First-principles data

Q: What does RPBE+SOC give for rock-salt scandium nitride (remark: doubtful: the gap is so narrow that the bands may be crossed or inverted)?
A: The computed direct band gap is 0.985 eV.
In experiments on it, the smallest direct gap is 2.1 eV (rock-salt).

Task: estimate the DFT (PBEsol) result for Co5Ge2Si3 (P4/mmm, no. 123) (+2.25% biaxial strain in the (001) plane, other dimensions held).
Answer: net spin moment 0.29 μB/atom

Q: What does DFT (LDA) give for MgGeO2 (P3m1, no. 156)?
A: The enthalpy of formation is -1.99 eV/atom.

Task: estimate the DFT (PBE) result for CoPt2Al (P3m1, no. 156) (at 10 GPa).
Answer: net spin moment 0.31 μB/atom

Q: What does rigid-ion Morse (force field) give for SnSi3O8 (C2, no. 5)?
A: The bulk modulus K is 10 GPa.

Q: What does DFT (PBE) give for CaZn2As2 (P-3m1, no. 164)?
A: The average volume per atom is 21.4 Å³/atom.
In experiments on it, the volume is 21.03 Å³/atom (diffraction).

Q: What does DFT (r2SCAN) give for Pb5S4Se (I4/mmm, no. 139) (at 4.5 GPa)?
A: The average volume per atom is 25.3 Å³/atom.

Q: What does DFT (LDA) give for WSSe (P-3m1) (+3% shear strain between [1-100] and [11-20])?
A: The E(ε) − E(0) is 4.861 meV/atom and the stress in shear is 2.837 GPa.

Q: What does DFT (r2SCAN) give for PbSnCdS3 (I4mm, no. 107)?
A: The DOS within ~0.2 eV of EF is 0.030 states/eV per atom.

Q: What does MACE-MPA-0 (machine-learned potential) give for ZrTi3O8 (P2, no. 3) (at 10 GPa)?
A: The min. optical phonon freq. at Γ (imag. as negative) is 73.90 cm^-1.

Task: estimate the PET-MAD-S 1.6 (machine-learned potential) result for Hf5CN4 (R-3m, no. 166).
Answer: bulk modulus K 224 GPa

Q: What does DFT (r2SCAN) give for CoPt2NiAl4 (Pm, no. 6)?
A: The density is 9.690 g/cm^3, the avg. NN distance rNN is 2.447 Å, the lattice parameter a is 5.147 Å, the unit cell dimension b is 3.934 Å, the c-axis length is 5.507 Å and the β angle of the conventional unit cell is 108.9 degrees.

Task: estimate the SevenNet-0 (machine-learned potential) result for TaW2 (Fmmm, no. 69).
Answer: min. optical phonon freq. at Γ (imag. as negative) 62.02 cm^-1

Q: What does r²SCAN+D4 give for In3GaSe4 (P3m1, no. 156) (remark: doubtful: it includes the strain energy of another functional's geometry)?
A: The enthalpy of formation is -0.65 eV/atom.

Q: What does DFT (PBE) give for rock-salt zinc oxide (+4.5% biaxial strain in the (001) plane)?
A: The average volume per atom is 10.6 Å³/atom.
As measured, unstrained ZnO (P63mc) has a volume of 11.90 Å³/atom (293 K, diffraction).

Q: What does DFT (PBEsol) give for MgCdHgS3 (P3m1)?
A: The enthalpy of formation is -0.74 eV/atom.

Q: What does DFT (PBE) give for Ba2ZrTiO6 (Amm2) (+1% uniaxial strain along [100])?
A: The maximum first-shell bond length around titanium is 1.992 Å and the mean lateral strain ε_lat is -0.314 %.

Task: estimate the rigid-ion Morse (force field) result for Ba3SnTi2O9 (P4/mmm, no. 123).
Answer: average volume per atom 13.2 Å³/atom

Q: What does DFT (r2SCAN) give for AgCuAl (Imm2, no. 44) (on the lattice of NiCuAl)?
A: The DOS within ~0.2 eV of EF is 0.196 states/eV per atom and the average Fermi velocity is 12.37 10⁵ m/s.

Task: estimate the GFN1-xTB (tight binding) result for Ga2AlAs3 (Imm2, no. 44) (+2% uniaxial strain along [010]).
Answer: average volume per atom 23.4 Å³/atom

Q: What does EAM (force field) give for AgAl3 (Cmmm, no. 65)?
A: The average volume per atom is 16.7 Å³/atom.

Q: What does DFT (PBEsol) give for Sc2Pd3Al3 (P-4m2) (+0.75% biaxial strain in the (001) plane)?
A: The strain perpendicular to the (001) plane is -0.904 %.

Q: What does DFT (PBE) give for Ti2NbAlC2 (P3m1, no. 156) (at 6 GPa)?
A: The relative volume variation is -3.279 %.

Q: What does DFT (r2SCAN) give for Sr2ZrSnO6 (P4/mcc, no. 124)?
A: The average volume per atom is 13.6 Å³/atom.

Task: estimate the PBE+D3(BJ) result for Hf4S7Se (P3m1, no. 156).
Answer: enthalpy of formation -1.65 eV/atom

Q: What does DFT (PBEsol) give for Ge3Si3N8 (Pm) (at 6 GPa)?
A: The CBM effective mass is 0.39 m₀.

Task: estimate the DFT (PBEsol) result for beta-Fe2PO5 (+2% biaxial strain in the (001) plane) (remark: doubtful).
Answer: E(ε) − E(0) 7.879 meV/atom

Task: estimate the MACE-MPA-0 (machine-learned potential) result for Ta6Cr7 (R-3m) (remark: without LO-TO splitting).
Answer: top zone-centre optical mode 282 cm^-1

Q: What does DFT (PBEsol) give for Pd2Ni6GeSi3 (Pm, no. 6)?
A: The enthalpy of formation is -0.54 eV/atom.

Task: estimate the PET-OMat-S+D3(BJ) (machine-learned potential) result for Na2Si2Se5 (Cmcm).
Answer: average volume per atom 25.8 Å³/atom

Task: estimate the PBE+D3(BJ) result for In6Ga2Se5S3 (Pm, no. 6) (-0.8% biaxial strain in the (001) plane).
Answer: mh* (harmonic average over directions) 0.225 m₀, E(ε) − E(0) 1.015 meV/atom and average in-plane stress (σxx + σyy)/2 (tensile > 0) -0.713 GPa

Task: estimate the DFT (PBE) result for fcc nickel (remark: doubtful).
Answer: bulk modulus K 202 GPa
As measured, Ni (Fm-3m) has a bulk modulus of 177.3 GPa (fcc).